First-principles data

When TiPN3 in Amm2 is calculated with r²SCAN, the volume is 12.7 Å³ per atom.

We ran GGA-PBEsol on monoclinic Ga4Al2Sb3As3 in Cm and found that its volume is 25.9 Å³ per atom.

When KCaCO3F in P-6m2 is calculated with GGA-PBE, the volume is 14.9 Å³ per atom. In experiments on it, the volume is 14.34 Å³/atom (295 K, diffraction).

We ran SevenNet-l3i5 (machine-learned potential) on monoclinic Ni3Bi4 in C2/m and found that its volume is 21.2 Å³ per atom.

When FeB-type hafnium monosilicide is calculated with r²SCAN, the volume is 16.9 Å³ per atom. Experimentally, it has a volume of 16.97 Å³/atom (diffraction).

When orthorhombic SiMoN2H4 in Amm2 is calculated with rev-vdW-DF2, the volume is 10.9 Å³ per atom.

We ran PET-OMAD-S (machine-learned potential) on monoclinic Zn5HgS4Se2 in Cm and found that its volume is 21.1 Å³ per atom.

We ran r²SCAN on trigonal CdHgBe2S4 in P3m1 and found that its volume is 19.7 Å³ per atom.

We ran GGA-PBEsol on tetragonal BaPd2BiAs in P4mm and found that its volume is 24.1 Å³ per atom.

We ran DFT-LDA on La2LuYO6 in Pm and found that its volume is 13.9 Å³ per atom.

When CdPb3Sn2S6 in Pm is calculated with GGA-PBE, the volume is 25.6 Å³ per atom.

We ran PET-OMAD-S (machine-learned potential) on rhombohedral InGaS3 in R32 and found that its volume is 20.0 Å³ per atom.

When rhombohedral Ga2Al3As4Sb in R3m is calculated with GGA-PBE, the volume is 25.0 Å³ per atom.

We ran PET-OMat-S (machine-learned potential) on tetragonal RuNiAl3 in I4mm and found that its volume is 13.3 Å³ per atom.

We ran PET-OMat-S (machine-learned potential) on Pt3Pd2 in C2/m and found that its volume is 15.4 Å³ per atom.

When orthorhombic InAl2P2As in Imm2 is calculated with GGA-PBEsol, the volume is 22.8 Å³ per atom.

We ran GGA-PBEsol on monoclinic Ga3AlN4 in Pm and found that its volume is 11.2 Å³ per atom.

We ran LAK on orthorhombic lithium orthogermanate (Li4GeO4) in Cmcm and found that its volume is 9.7 Å³ per atom. Measurements on it find a volume of 9.60 Å³/atom (diffraction).

When trigonal lanthanum yttrium oxide (LaYO3) in P3m1 is calculated with GGA-PBEsol, the volume is 14.6 Å³ per atom.

We ran GGA-PBE on monoclinic Ge3Sn2SiN8 in Pm and found that its volume is 13.6 Å³ per atom.

We ran MACE-MPA-0 (machine-learned potential) on hexagonal tungsten phosphide (WP) in P-6m2 and found that its volume is 14.4 Å³ per atom. Experiment gives WP (Pnma) a volume of 14.39 Å³/atom (diffraction).

We ran GGA-PBEsol on chalcopyrite copper aluminum ditelluride and found that its volume is 26.9 Å³ per atom.

When cubic Cd4SnSiO8 in F-43m is calculated with SevenNet-0 (machine-learned potential), the volume is 13.4 Å³ per atom.

We ran GGA-PBEsol on tetragonal Cs2InAlBrCl5 in I4mm and found that its volume is 30.5 Å³ per atom.

We ran r²SCAN on zinc blende iron mononitride in F-43m and found that its volume is 9.2 Å³ per atom. In experiments on it, the volume is 9.99 Å³/atom (diffraction).

We ran MACE-MPA-0 (machine-learned potential) on tetragonal chromium tantalate (CrTaO4) in I4_1md and found that its volume is 11.3 Å³ per atom.

We ran DFT-LDA on orthorhombic Sc2TaNbO8 in Immm and found that its volume is 11.5 Å³ per atom.

We ran PET-OMat-S+D3(BJ) (machine-learned potential) on Li8SO3 in Pm-3m and found that its volume is 9.3 Å³ per atom.

We ran GGA-PBEsol on tetragonal Hg2TeSe in P-4m2 and found that its volume is 31.7 Å³ per atom.

When tetragonal LaCeB4C4 in P4/m is calculated with SevenNet-0 (machine-learned potential), the volume is 11.2 Å³ per atom.

When orthorhombic Mg5Al3 in Amm2 is calculated with MACE-MPA-0 (machine-learned potential), the volume is 20.2 Å³ per atom.

When rhombohedral Si7Ge in R3 is calculated with r²SCAN, the volume is 18.6 Å³ per atom.